Computed values

[r2SCAN+rVV10] cubic sodium chloride (100)/cubic copper niobium selenide (100): minimum interfacial distance = 2.43 Å
[r2SCAN] V2W2Ru (space group I4/mmm): ρ = 13.21 g cm⁻³, E_hull (compound itself excluded from the hull) = 34 meV per atom, cohesion energy = 6.51 eV atom⁻¹, density of states at the Fermi level = 0.66 per eV per atom
[r2SCAN] LaTa–a-Al2O3 interface (remark: a learned potential made the glass; this method failed a lab check: effective work function on HfO₂): eWF = 3.38 eV
[r2SCAN+rVV10 with HSE06 band edges] cubic gallium arsenide (110) grown on cubic silicon(100), fit 2: VBO (GaAs − Si) = -0.0975 eV, CBO (GaAs − Si) = 0.0926 eV; vs expt.: the interface of Si with GaAs: valence band offset = 0.05 eV (in size, (110) face, amorphous Si on GaAs(110), photoemission), conduction band offset = 0.19 eV (in size, (110) face, amorphous Si on GaAs(110), photoemission)
[r2SCAN+rVV10 with HSE06 band edges] WSe2 on WSi2N4: CBO (WSe2 − WSi2N4) = -0.528 eV
[r2SCAN with HSE06 band edges] AlPd–a-ZrO2 interface (remark: a learned potential made the glass; doubtful): Schottky barrier to the valence band = 3.99 eV
[r2SCAN+rVV10] TaYN2 (space group P6_3/mmc, #194) (remark: the crystal is unstable): exothermicity of the reaction with Mg(s) = 0.90 eV per Mg atom
[r2SCAN+rVV10] Y5C2Te3 (space group P-6m2, #187): weight gain in the first step of magnesium uptake = 5.7 %
[r2SCAN] fully lithiated graphite (LiC6): shear elastic modulus = 126 GPa, modulus of elasticity = 299 GPa
[r2SCAN] Fe2Ti4O (space group Fd-3m, #227): enthalpy of formation = -1.0 eV atom⁻¹
[HSE06 with r2SCAN's spin-orbit shift] monolayer SiH stacked on monolayer BiBrTe: calculated bandgap of BiBrTe = 1.41 eV, calculated bandgap of SiH = 2.91 eV
[r2SCAN+rVV10 with HSE06 band edges] cubic potassium chloride (100) grown on cubic zinc telluride (110), fit 2: VBO (KCl − ZnTe) = -2.94 eV, CBO (KCl − ZnTe) = 1.62 eV
[r2SCAN+rVV10 with HSE06 band edges] Fm-3m CaO(100) on P21/c HfO2(11-1): VBO (CaO − HfO2) = 1.30 eV, CBO (CaO − HfO2) = 0.943 eV
[r2SCAN+rVV10] tetragonal barium titanate (100)/cubic barium zirconate (110): work per unit area to separate the interface into two free surfaces = 1.96 J/m^2, minimum interfacial distance = 1.84 Å, interface dipole (ID) = 0.213 eV
[r2SCAN+rVV10 with HSE06 band edges] rhombohedral alumina(0001) grown on rhombohedral calcium stannate (0001): VBO (Al2O3 − CaSnO3) = -0.336 eV, CBO (Al2O3 − CaSnO3) = 3.06 eV
[r2SCAN+rVV10 with HSE06 band edges] tetragonal magnesium fluoride (100) grown on orthorhombic Si2CN4(100): VBO (MgF2 − Si2CN4) = -3.58 eV, CBO (MgF2 − Si2CN4) = 0.287 eV
[r2SCAN+rVV10 with HSE06 band edges] cubic ceria(110) grown on orthorhombic silicon disulfide (010): VBO (CeO2 − SiS2) = 0.580 eV, CBO (CeO2 − SiS2) = 0.181 eV
[r2SCAN+rVV10] tetragonal ruthenium dioxide (100)/cubic Nb3Au(110): work per unit area to separate the interface into two free surfaces = 5.47 J/m^2, minimum interfacial distance = 2.01 Å, work function of RuO2 minus that of Nb3Au = 1.67 eV
[r2SCAN+rVV10] Fm-3m BaF2(110) on R-3m CuInO2(01-12): work per unit area to separate the interface into two free surfaces = 0.833 J/m^2, minimum interfacial distance = 2.13 Å, interface dipole (ID) = -1.18 eV
[r2SCAN+rVV10 with HSE06 band edges] Fm-3m PbS(100) on Pbca PdSe2(001): VBO (PbS − PdSe2) = 0.354 eV
[r2SCAN] Ni2DySi (space group R-3m, #166): weight gain in the first step of aluminum uptake = 4.9 %
[r2SCAN] iridium/indium arsenide (110) stack: γ_int = 1.09 J/m^2
[r2SCAN+rVV10 with HSE06 band edges] Fm-3m NaF(100) on P3121 B2O3(01-11): VBO (NaF − B2O3) = 0.425 eV, CBO (NaF − B2O3) = 0.747 eV
[r2SCAN+rVV10] rhombohedral barium orthovanadate (01-12)/trigonal BaMg2Bi2(10-11): work per unit area to separate the interface into two free surfaces = 0.704 J/m^2, minimum interfacial distance = 1.99 Å, interface dipole (ID) = -1.19 eV
[r2SCAN+rVV10] orthorhombic Cu2SnTe3(010)/rhombohedral Ba2BiSbO6(10-14) (remark: this method failed a lab check: work of separation): work per unit area to separate the interface into two free surfaces = 0.476 J/m^2
[r2SCAN+rVV10] hexagonal YCu5(10-10)/cubic germanium(100): minimum interfacial distance = 2.41 Å, interface dipole (ID) = -1.21 eV
[r2SCAN+rVV10 with HSE06 band edges] Pnma GdScO3(001) on Immm CsS(011) (remark: 4f levels left out): VBO (GdScO3 − CsS) = -0.778 eV, CBO (GdScO3 − CsS) = 2.80 eV
[r2SCAN] YSr2Tl3O8 (space group P2_1/m, #11): calculated bandgap energy = 1.3 eV
[r2SCAN] perovskite-type Rh3YB: average volume per atom = 15 Å^3/atom; vs expt.: volume = 14.44 Å³/atom (diffraction)
[r2SCAN+rVV10] cubic scandium nitride (100)/silicon carbide (100) (F-43m), fit 2: minimum interfacial distance = 1.46 Å
[r2SCAN+rVV10] tetragonal NbPd3(001)/tetragonal germanium dioxide (100), fit 2 (remark: this method failed a lab check: work of separation): work per unit area to separate the interface into two free surfaces = 2.82 J/m^2
[r2SCAN+rVV10] monoclinic Cu2SiSe3(010)/orthorhombic barium metaniobate (010): work per unit area to separate the interface into two free surfaces = 0.893 J/m^2, minimum interfacial distance = 1.66 Å, interface dipole (ID) = 1.27 eV